Computed values

| compound | space group | case | measured | functional | remark | result |
|---|---|---|---|---|---|---|
| CoCuSi2 | Pmc21 | (010) surface plane, 17.3 Å slab | - | GGA-PBE | - | mean density of states in a window of roughly ±0.2 eV centred on E_F 0.447 states/eV per atom |
| Si2CGe | P3m1 | (11-20) surface plane, 6.8 Å slab | - | GGA-PBE | doubtful: it includes the strain energy of another functional's geometry | surface formation energy 0.29 J/m2 |
| NaO4I | C2/c | fluorine substituting for oxygen, 1 of 16 replaced | - | PBEsol+D3(BJ) | - | net spin magnetic moment per cell 1 μB; maximum site-projected spin moment 0.155 μB |
| SiO2 | Pna21 | neutral copper interstitial, 24-atom supercell, Si-rich conditions | - | SevenNet-0 (machine-learned potential) | - | E_form 3.28 eV |
| Rb3TlGa4Se4Te4 | C222 | - | - | GGA-PBEsol | - | hole effective mass m_h* harmonically averaged over directions 0.672 m_0; alloy formation enthalpy from the Fmmm parent compounds TlGaSeTe and RbGaSeTe 2.301 meV/atom |
| tetragonal WSi2 | I4/mmm | (001) surface, 3.9 Å film | - | GGA-PBE | - | avg. NN distance r_NN 2.533 Å; film thickness (nucleus to nucleus) 2.498 Å; shortest interatomic contact 2.497 Å |
| MoFeCuMg | P4mm | - | - | GGA-PBEsol | - | atomic volume 13.9 Å³/atom |
| B1 PbTe | - | (001) surface plane, 13.1 Å slab | - | RPBE | doubtful: it includes the strain energy of another functional's geometry | surface formation energy 0.06 J/m2 |
| RuCuAl4 | I422 | cobalt substituting for ruthenium, 1 of 4 replaced | - | GGA-PBEsol | - | ΔE_sub 0.19 eV |
| Hg2Zn2S3Se | P3m1 | - | - | GGA-PBE | - | unit-cell parameter a 4.082 Å; lattice parameter c 13.47 Å; ρ 6.040 g cm⁻³; avg. NN distance r_NN 2.469 Å; shortest interatomic contact 2.339 Å |
| tetragonal SrTiO3 | I4/mcm | (100) surface plane, 11.1 Å slab | - | SevenNet-0+D3(BJ) (machine-learned potential) | - | surface formation energy 1.31 J/m2 |
| YNi2Si2 | I4/mmm | (100) surface plane, 7.9 Å slab | - | GGA-PBEsol | - | mean density of states in a window of roughly ±0.2 eV centred on E_F 0.648 states/eV per atom |
| B2 RbBr | - | (110) surface plane, 17.3 Å slab | - | r²SCAN | - | surface formation energy 0.19 J/m2 |
| ordered PbCdS0.5Se1.5 | Pm | gallium substituting for cadmium (next to 1 S and 5 Se), with 12.5% gallium | - | GGA-PBE | - | unit-cell parameter a 7.238 Å; lattice parameter b 4.192 Å; lattice parameter c 7.208 Å; average distance from the dopant site to its 6 nearest neighbors 2.818 Å; relative change in volume per atom -0.572 % |
| HfTaNbC3 | P3m1 | Sc substituting for Ta, 1 in 4 | - | GGA-PBEsol | - | mean density of states in a window of roughly ±0.4 eV centred on E_F 0.261 states/eV per atom |
| ordered Ta0.5Nb0.5N | Pmm2 | neutral niobium-on-tantalum antisite defect (site 2 of 2), 24-atom supercell | - | GGA-PBE | - | mean density of states in a window of roughly ±0.4 eV centred on E_F 0.095 states/eV per atom |
| MnBiSbTe4 | - | free-standing 2D crystal | - | GGA-PBE | - | electron affinity (EA) 3.79 eV |
| tetragonal scheelite BiVO4 | - | hafnium substituting for bismuth, 1 of 4 replaced | - | r2SCAN+rVV10 | - | net spin magnetic moment per cell 1 μB; maximum site-projected spin moment 0.671 μB |
| GeCS4 | I-4 | indium substituting for germanium, 1 of 5 replaced | - | r²SCAN | - | unit-cell parameter a 5.376 Å; lattice parameter c 8.350 Å; average distance from the dopant site to its 4 nearest neighbors 2.483 Å; relative change in volume per atom 1.754 % |
| alpha-GeSe | Pnma | - | volume = 22.57 Å³/atom (diffraction) | rev-vdW-DF2 | - | atomic volume 23.6 Å³/atom |
| ordered In0.5Al0.5N | Cm | carbon substituting for nitrogen (site 6 of 6), 1 of 18 replaced | - | GGA-PBE | - | net spin magnetic moment per cell 0.999 μB; maximum site-projected spin moment 0.231 μB |
| hexagonal TaSi2 | - | (0001) surface plane, 6.6 Å slab | - | GGA-PBE | - | mean density of states in a window of roughly ±0.2 eV centred on E_F 0.867 states/eV per atom |
| AuAlAsBr | Cc | (010) surface plane, 18.2 Å slab | - | GGA-PBE | - | IP 5.27 eV |
| InN | - | (11-20) surface plane, 5.4 Å slab | - | GGA-PBE | - | surface formation energy 1.31 J/m2 |